Computed values

formula & space group & case & theory & remark & computed band-gap energy [eV] & measured \\
\hline
orthorhombic AgTlSTe & I2$_1$2$_1$2$_1$ & - & HSE06 & - & 0.25 & - \\
trigonal TiMnTe$_4$ & P-3m1 & - & MN15-L & - & 0.00 & - \\
D022 VNi$_3$ & - & - & PBEsol+DMFT & - & 0.00 & - \\
tetragonal Sr$_2$PdLiN & P4/mmm & - & HSE12 & doubtful & 0.37 & - \\
rhombohedral Ga$_2$S$_3$ (gallium(III) sulfide) & R-3c & - & GW (G0W0@r2SCAN) & - & 1.70 & Ga2S3 (monoclinic, Cc): band gap = 3.05 eV (single crystal, 300 K, thermoreflectance) \\
tetragonal Cd$_4$BiTeSBr & I-4m2 & in the Ca$_4$BiTeSBr lattice & HSE06 & - & 0.00 & - \\
tetragonal perovskite strontium hafnate & - & +1% (001) biaxial strain & r2SCAN & - & 4.65 & unstrained SrHfO3 (cubic perovskite, Pm-3m): band gap = 6.1 eV \\
RuIrO4 & Cmmm & - & AM05 & - & 0.00 & - \\
Mo4ZnAlC2 & P-6m2 & - & HSE06 & - & 0.00 & - \\
triclinic ZrTeSe$_2$S$_2$ & P-1 & - & r2SCAN & - & 0.87 & - \\
orthorhombic Sn$_2$PbSiO$_8$ & Cmm2 & in the Sn$_2$GeSiO$_8$ lattice & HISS & - & 4.52 & - \\
monoclinic NaNiO$_2$ (sodium nickel oxide) & P2$_1$/c & - & HSE06 & - & 2.05 & - \\
BaSrBiVO6 & R3 & on the lattice of BaSrBiSbO6 & LDA & - & 1.77 & - \\
Y2Mn3RuSi4 & C222 & - & HISS & - & 0.00 & - \\
tetragonal silicon disulfide & - & +0.8% (110) biaxial strain & PBEsol & - & 2.94 & - \\
monoclinic Pb$_2$Sb$_2$O$_4$IBr & Pm & - & DD-PBE0+SOC & - & 3.33 & - \\